Computed values

Formula	Space group	Case	experiment	Functional	Remark	Result
Mg3BN3	P6_3/m	-	-	r2SCAN+D4	-	m_h* (harmonic average over directions) 1.887 m0
AgInBi	F-43m	neutral vacant Bi site, 24-atom supercell, referenced to the pure elements	-	MS-B86bl	-	E_form 0.56 eV
CoPtSi	F-43m	(1 1 0) face, d_slab = 5.8 Å	-	PBEsol	-	magnetization M 0.24 μB per atom
CaY4Rh5	P4/mmm	-	-	PBEsol	-	electronic density of states near the Fermi level (within about 0.2 eV) 0.442 states/eV per atom
Sc2Zn3Ge	Fmmm	-	-	vdW-DF-C09	-	computed electronic band gap 0.00 eV
chalcopyrite AgAlS2	-	substitutional Te impurity at the Al site, site fraction 1/10	-	r²SCAN	-	ΔE_sub 5.08 eV
Fe5GaAl4	P4/mmm	(110) surface, 8.1 Å film	-	HSE06	doubtful	work function φ 4.72 eV
Sr2Ag	Pnma	(0 0 1) face, d_slab = 11.1 Å	-	HISS	doubtful: it includes the strain energy of another functional's geometry	surface energy per unit area 0.43 J/m²
RuCo2Ni2	C2/m	(1 0 0) face, d_slab = 10.8 Å	-	AM05	doubtful: it includes the strain energy of another functional's geometry	surface energy per unit area 2.98 J/m²
GdTe3	Cmcm	sheet, 1 layer	-	rVV10+SOC	-	magnetization M 1.73 μB per atom
Ti3Ir2NiGa3	P-62m	(10-10) face, d_slab = 6.1 Å	-	r2SCAN+rVV10	-	electronic density of states near the Fermi level (within about 0.2 eV) 1.004 states/eV per atom
V2Cu3Au	Pm	-	-	vdW-DF2	-	electronic density of states near the Fermi level (within about 0.4 eV) 0.867 states/eV per atom
Sc3IrRh2Sn3	P-62m	(10-10) surface, 6.4 Å film	-	HSE06	doubtful: it includes the strain energy of another functional's geometry	surface energy per unit area 1.53 J/m²
Hf3SnO8	P2	-	-	HSE06	-	computed largest eigenvalue gap in the neighborhood of the Fermi level 5.476 eV; computed occupied-unoccupied gap 5.476 eV
ordered In0.2Al0.8N	I-4	(1 0 0) face, d_slab = 10.6 Å	-	HSE06	-	EA 4.65 eV
CsCuCdSeS	C2/m	-	-	vdW-DF-cx+U	doubtful: it includes the strain energy of another functional's geometry	alloy formation enthalpy from the Cmme parent compounds CsCuCdSe2 and CsCuCdS2 3.772 meV per atom
CuSn2GaO4	C2/m	(100) surface, 11.3 Å film	-	HISS	-	computed E_g (direct) 2.853 eV
A15 Mo3Sn	-	-	-	r2SCAN+SOC	-	electronic density of states near the Fermi level (within about 0.4 eV) 0.552 states/eV per atom
SnPtSSe3	Cm	-	-	rev-vdW-DF2	-	V/N 22.9 Å³ per atom
α-cristobalite SiO2	-	-	volume 14.36 Å³/atom (301 K, diffraction)	BKS (force field)	-	V/N 13.2 Å³ per atom
Cs2NaInH6	Fm-3m	substitutional Ba impurity at the Cs site, site fraction 1/8	-	vdW-DF2	-	computed largest eigenvalue gap in the neighborhood of the Fermi level 1.482 eV; computed occupied-unoccupied gap 0.000 eV
Y4BiAs2Se	P2/m	neutral As vacancy (site 1 of 2), 32-atom cell	-	r²SCAN	-	electronic density of states near the Fermi level (within about 0.4 eV) 0.308 states/eV per atom
Rb2ReCl6	Fm-3m	(111) surface, 11.5 Å film	-	MACE-MPA-0+D3(BJ) (machine-learned potential)	not the ground state	surface energy per unit area 0.19 J/m²
epsilon-In2S3	-	(10-10) face, d_slab = 5.7 Å	-	HSE06	-	surface energy per unit area 0.25 J/m²